Calculated properties

When rubidium hexafluorosilicate (P-3m1, No. 164) is calculated with PBEsol (remark: without LO-TO splitting), the ω_max(Γ) is 697 1/cm. When Rb2SiF6 (Fm-3m) is measured, the highest zone-centre phonon is 732 cm⁻¹ (powder, infrared absorption in Nujol mull).
We ran r²SCAN on YCuZnP2 (P3m1) (remark: without LO-TO splitting) and found that its ω_max(Γ) is 340 1/cm.
We ran HSE06 on lithium metagermanate (Cmc21, No. 36) (remark: without LO-TO splitting) and found that its ω_max(Γ) is 820 1/cm.
We ran r²SCAN+rVV10 on KGaSi (P63/mmc) (remark: without LO-TO splitting) and found that its ω_max(Γ) is 383 1/cm.
We ran HSE06 on cesium zirconate (Cmcm, No. 63) (remark: without LO-TO splitting) and found that its ω_max(Γ) is 713 1/cm.
When lithium hexafluorotitanate (P42/mnm, No. 136) is calculated with r²SCAN+rVV10 (remark: without LO-TO splitting), the ω_max(Γ) is 715 1/cm.
We ran r²SCAN+rVV10 on Tl2CdSnTe4 (I-42m, No. 121) (remark: without LO-TO splitting) and found that its ω_max(Γ) is 191 1/cm.
When alpha-sodium carbonate is calculated with HSE06 (remark: without LO-TO splitting), the ω_max(Γ) is 1500 1/cm. Measurements on Na2CO3 (C2/m) find a highest zone-centre phonon of 1425 cm⁻¹ (film, 80 K, infrared absorption).
We ran r²SCAN+rVV10 on trigonal potassium hexafluorogermanate (remark: without LO-TO splitting) and found that its ω_max(Γ) is 617 1/cm. In experiments on it, the highest zone-centre phonon is 630 cm⁻¹ (powder, Raman).
When lithium hexafluorotantalate (Fm-3m, No. 225) is calculated with PBEsol (remark: without LO-TO splitting), the ω_max(Γ) is 699 1/cm.